β-As2Te3 (R-3m), Na substituting for As, 1 in 14; r2SCAN+D3(BJ) (remark: doubtful); lattice constant c: 29.93 Å
H$_3$OBr (R3m, No. 160); r2SCAN+D3(BJ) (remark: doubtful); lattice constant c: 8.851 Å
BiSb$_3$S$_6$ (P2$_1$/m, No. 11); HSE06 (remark: doubtful); lattice constant c: 11.98 Å
C14 YbOs$_2$; r2SCAN (remark: doubtful); lattice constant c: 8.691 Å [measured: a = 5.268, c = 8.69 Å (MgZn2 type (C14))]
NiAl$_2$O$_4$ (nickel aluminate) (I4$_1$/amd, No. 141), phosphorus at the oxygen position (PO), site fraction 1/16; PBEsol; lattice constant c: 7.776 Å; change in volume per atom: 3.031 %
HfZrSe$_3$ (hafnium zirconium selenide) (R$\bar{3}$, No. 148); r2SCAN (remark: doubtful); lattice constant c: 19.15 Å
Cd$_2$Hg$_3$S$_3$Se$_2$ (Imm2, No. 44), antimony at the selenium position (SbSe) (site 2 of 2), site fraction 1/6; r2SCAN (remark: doubtful); lattice constant c: 30.50 Å
CuO (cupric oxide) (P4$_2$/mmc, No. 131), lead at the copper position (PbCu), site fraction 1/16; r2SCAN; lattice constant c: 5.159 Å; mean distance from the doped site to its 4 nearest neighbours: 2.411 Å; change in volume per atom: 4.591 %
Ba5Ta4O15 (P-3m1), S substituting for O (site 1 of 3), 1 in 15; r2SCAN; lattice constant c: 11.97 Å; mean distance from the doped site to its 2 nearest neighbours: 2.456 Å; change in volume per atom: 5.286 %
BaTeSe2 (P4mm), Bi substituting for Se, 3.12% Bi; PBEsol; lattice constant c: 4.265 Å; mean distance from the doped site to its 2 nearest neighbours: 2.927 Å; change in volume per atom: 1.181 %
scheelite zirconium germanate, silicon at the oxygen position (SiO), Si doping level: 12.5%; HSE06; lattice constant c: 13.77 Å; mean distance from the doped site to its nearest neighbour: 1.645 Å; change in volume per atom: 36.77 %
Bi2Te3-type indium(III) telluride, yttrium at the indium position (YIn), site fraction 1/14; r2SCAN+rVV10 (remark: doubtful: the cells may differ in a second way, such as a distortion that only some of them made, so their differences needn't come from the stated change); lattice constant c: 31.00 Å; change in volume per atom: 5.451 %
scheelite-type strontium molybdate, silver at the molybdenum position (AgMo), site fraction 1/4; r2SCAN; lattice constant c: 12.10 Å; mean distance from the doped site to its 4 nearest neighbours: 1.953 Å; change in volume per atom: 1.579 %
MnPd (P4/mmm); PBEsol (remark: not the ground state; doubtful); lattice constant c: 3.365 Å [measured: a = 2.877, c = 3.585 Å (diffraction)]
VMoO5 (P4/n); PBEsol (remark: doubtful); lattice constant c: 4.435 Å [measured: a = 6.608, c = 4.265 Å]
WTiO$_4$ (tungsten titanium oxide) (I$\bar{4}$m2, No. 119), nitrogen at the oxygen position (NO) (next to 2 Ti and 1 W), N doping level: 25%; r2SCAN; lattice constant c: 9.483 Å; mean distance from the doped site to its 3 nearest neighbours: 1.952 Å; change in volume per atom: 8.477 %
Pb$_2$SeTe (Pm, No. 6); r2SCAN; lattice constant c: 10.02 Å
Ge2BiSb3Te8 (Cm), Pb substituting for Sb (site 2 of 3), 1 in 9; r2SCAN+rVV10 (remark: doubtful); lattice constant c: 27.99 Å
Pb$_4$SnSe$_2$Te$_3$ (Fmm2, No. 42), bismuth at the lead position (BiPb) (site 3 of 4), site fraction 1/12; r2SCAN; lattice constant c: 32.04 Å; change in volume per atom: 0.552 %
chalcopyrite-type CuPN$_2$, chlorine at the nitrogen position (ClN), site fraction 1/16; r2SCAN; lattice constant c: 7.962 Å; mean distance from the doped site to its 2 nearest neighbours: 2.170 Å; change in volume per atom: 5.889 %
LiBr (P42/mnm); r2SCAN (remark: doubtful: two programs disagree under PBEsol); lattice constant c: 4.213 Å
Mn2K2RbF7 (I4/mmm), Ga_Mn, 1 in 4; r2SCAN (remark: not the ground state; doubtful); lattice constant c: 21.80 Å; mean distance from the doped site to its 6 nearest neighbours: 2.143 Å
U-Au-Al compound UAu$_2$Al$_2$ (Cmme, No. 67); PBEsol (remark: not the ground state); lattice constant c: 10.46 Å
TaPd2 (Immm); r2SCAN; lattice constant c: 8.439 Å [measured: a = 2.896, b = 3.79, c = 8.397 Å (diffraction, on the paper's own axes)]
P$_4$N$_3$Cl$_{11}$ (R3, No. 146); HSE06 (remark: doubtful: two programs disagree under PBEsol); lattice constant c: 15.43 Å
SrTa$_4$O$_{11}$ (strontium tantalum oxide) (P6$_3$22, No. 182), manganese at the tantalum position (MnTa) (site 2 of 2), site fraction 1/8; HSE06; lattice constant c: 12.20 Å; mean distance from the doped site to its 6 nearest neighbours: 1.901 Å; change in volume per atom: -2.038 %
NiN$_2$S$_2$ (C2/m, No. 12), phosphorus at the sulfur position (PS), P doping level: 12.5%; r2SCAN+D3(BJ) (remark: doubtful); lattice constant c: 9.330 Å; change in volume per atom: 0.567 %
PbSn$_2$Se$_2$Te (P3m1, No. 156), antimony at the tin position (SbSn) (next to 3 Se and 3 Te), site fraction 1/8; r2SCAN (remark: doubtful: the cells may differ in a second way, such as a distortion that only some of them made, so their differences needn't come from the stated change); lattice constant c: 10.79 Å; mean distance from the doped site to its 6 nearest neighbours: 3.088 Å
kesterite-type Cu2ZnGeS4, B substituting for Cu (site 1 of 2), 1 in 8; r2SCAN; lattice constant c: 10.58 Å; mean distance from the doped site to its 4 nearest neighbours: 1.969 Å; change in volume per atom: -1.391 %
BaGe$_2$ (barium digermanide) (Cmmm, No. 65); PBEsol; lattice constant c: 4.790 Å; density: 5.692 g/cm³; mean distance to the nearest neighbour: 2.862 Å; mean distance from Ge to its 3 nearest neighbours: 2.575 Å [measured: BaGe2 (orthorhombic BaSi2 type, Pnma): density = 5.14 g/cm³]
Cd$_4$MnS$_4$Se (I$\bar{4}$, No. 82), phosphorus at the sulfur position (PS), P doping level: 25%; r2SCAN; lattice constant c: 5.822 Å; mean distance from the doped site to its 4 nearest neighbours: 2.473 Å; change in volume per atom: -1.321 %
TiBrI$_2$ (Amm2, No. 38), lead at the titanium position (PbTi), site fraction 1/8; r2SCAN+D3(BJ) (remark: doubtful: two programs disagree under rev-vdW-DF2); lattice constant c: 7.134 Å